Calculations on rocksalt NaBr (+2% uniaxial strain along [001]) with PBE yield a lowest optical phonon at the zone centre (negative if imaginary) of 101.9 cm⁻¹, a mean electronic relative permittivity of 2.821, a long-wavelength refractive index (mean over directions) of 1.679 and a birefringence (extraordinary less ordinary index) of 0.000. Experimentally, unstrained NaBr (Fm-3m) has an electronic permittivity of 2.6 and a refractive index of 1.6412 (at 589.3 nm).

With PBE, we obtain for α′-CoFe (-2% biaxial strain in the (001) plane) a lowest optical phonon at the zone centre (negative if imaginary) of 246.3 cm⁻¹.

With MACE-MPA-0 (machine-learned potential), we obtain for GaInB2N4 (P2/m) a lowest optical phonon at the zone centre (negative if imaginary) of 92.18 cm⁻¹.

Calculations on trigonal ScCu2InO4 (P-3m1) (-1% biaxial strain in the (0001) plane) with MACE-MPA-0 (machine-learned potential) yield a lowest optical phonon at the zone centre (negative if imaginary) of 40.09 cm⁻¹.

Calculations on tetragonal ScNbO4 (P-4m2) with MACE-MPA-0 (machine-learned potential) yield a lowest optical phonon at the zone centre (negative if imaginary) of -130.4 cm⁻¹.

Calculations on trigonal In4B2P3Sb3 (P3m1) with PET-OMAD-S (machine-learned potential) yield a lowest optical phonon at the zone centre (negative if imaginary) of 23.51 cm⁻¹.

Calculations on orthorhombic CdHgPCl (Pmm2) (+2.4% biaxial strain in the (010) plane, other dimensions held) with PBE yield a lowest optical phonon at the zone centre (negative if imaginary) of 50.32 cm⁻¹.

Calculations on rhombohedral ordered Mg0.5Zn0.5O (R-3m) (-0.5% biaxial strain in the (0001) plane) with LDA yield a lowest optical phonon at the zone centre (negative if imaginary) of 174.7 cm⁻¹.

Calculations on a 2D sheet of AlCl3 (+1% biaxial strain in its plane) with PBEsol yield a lowest optical phonon at the zone centre (negative if imaginary) of 108.3 cm⁻¹.

Calculations on α-quartz SiO2 (P3221) (-0.8% biaxial strain in the (0001) plane) with PBE yield a lowest optical phonon at the zone centre (negative if imaginary) of 113.7 cm⁻¹ and a mean electronic relative permittivity of 2.437. When unstrained SiO2 (α-quartz, P3121) is measured, the electronic permittivity is 2.4.

Calculations on NaTl-type LiZn with PBEsol yield a lowest optical phonon at the zone centre (negative if imaginary) of 149.7 cm⁻¹.

Calculations on gamma''-FeN (+1.5% biaxial strain in the (001) plane) with PBE yield a lowest optical phonon at the zone centre (negative if imaginary) of 619.6 cm⁻¹.

Calculations on trigonal AuScSe2 (P3m1) (+2.4% biaxial strain in the (11-20) plane) with PBE (remark: doubtful: it relaxed to a cell whose proportions differ from the given one's by over 8%) yield a lowest optical phonon at the zone centre (negative if imaginary) of 56.02 cm⁻¹.

Calculations on trigonal WSSe (P-3m1) (-0.75% uniaxial strain along [11-20]) with GFN1-xTB (tight binding) yield a lowest optical phonon at the zone centre (negative if imaginary) of 23.06 cm⁻¹.

Calculations on tetragonal ordered AlAs0.5Sb0.5 (P-4m2) with PET-OMat-S (machine-learned potential) yield a lowest optical phonon at the zone centre (negative if imaginary) of 77.73 cm⁻¹.

With PET-OMat-S (machine-learned potential), we obtain for rhombohedral ScBi2FeO6 (R3) (-0.75% uniaxial strain along [0001]) (remark: not the ground state) a lowest optical phonon at the zone centre (negative if imaginary) of 82.72 cm⁻¹.

Calculations on SrCaZrTiO6 (Pmm2) with PBEsol yield a lowest optical phonon at the zone centre (negative if imaginary) of 66.27 cm⁻¹.

Calculations on orthorhombic In6P5As (C222) with GFN1-xTB (tight binding) yield a lowest optical phonon at the zone centre (negative if imaginary) of 44.51 cm⁻¹.

Calculations on rhombohedral ZnGeN2 (R3m) (+1.6% biaxial strain in the (0001) plane, other dimensions held) with LDA yield a lowest optical phonon at the zone centre (negative if imaginary) of 124.1 cm⁻¹.

With PBE, we obtain for ScBiAl2O6 (R3) (+0.8% uniaxial strain along [0001]) a lowest optical phonon at the zone centre (negative if imaginary) of 128.7 cm⁻¹, a mean electronic relative permittivity of 5.216, a long-wavelength refractive index (mean over directions) of 2.284 and a birefringence (extraordinary less ordinary index) of -0.025.

With PBE, we obtain for a 2D sheet of NbTiS4 (on the lattice of NbWS4) a lowest optical phonon at the zone centre (negative if imaginary) of 90.73 cm⁻¹.

Calculations on Mg2Hg3Se5 (Imm2) with SevenNet-l3i5 (machine-learned potential) yield a lowest optical phonon at the zone centre (negative if imaginary) of 24.03 cm⁻¹.

With r²SCAN+rVV10, we obtain for tetragonal Ca4Al2TaNbO12 (I4/mmm) a lowest optical phonon at the zone centre (negative if imaginary) of -239.0 cm⁻¹.

Calculations on rhombohedral LaYGa2O6 (R32) with MACE-MPA-0 (machine-learned potential) yield a lowest optical phonon at the zone centre (negative if imaginary) of -111.4 cm⁻¹.

Calculations on rhombohedral ordered Hg0.5Zn0.5Te (R3m) (+1% biaxial strain in the (0001) plane) with rev-vdW-DF2 yield a lowest optical phonon at the zone centre (negative if imaginary) of 22.15 cm⁻¹.

With PBE, we obtain for orthorhombic Ga5AlAs6 (C222) a lowest optical phonon at the zone centre (negative if imaginary) of 71.71 cm⁻¹.

With PBEsol, we obtain for NaCl-type SnSe (+1.6% biaxial strain in the (001) plane, other dimensions held) a lowest optical phonon at the zone centre (negative if imaginary) of -29.45 cm⁻¹.

With PBE+D3(BJ), we obtain for B2NP (P-6m2) a lowest optical phonon at the zone centre (negative if imaginary) of -233.1 cm⁻¹.

Calculations on rhombohedral ordered AlP0.5Sb0.5 (R3m) (-1% biaxial strain in the (0001) plane) with PBEsol yield a lowest optical phonon at the zone centre (negative if imaginary) of 68.17 cm⁻¹.

With GFN1-xTB (tight binding), we obtain for Al4PAs3 (R3m) a lowest optical phonon at the zone centre (negative if imaginary) of 39.82 cm⁻¹.

With LDA, we obtain for InBN2 (P-6m2) a lowest optical phonon at the zone centre (negative if imaginary) of -290.3 cm⁻¹.

Calculations on wurtzite Si0.5Ge0.5 (P63mc) (+2.4% biaxial strain in the (10-10) plane, other dimensions held) with GFN1-xTB (tight binding) yield a lowest optical phonon at the zone centre (negative if imaginary) of 67.90 cm⁻¹.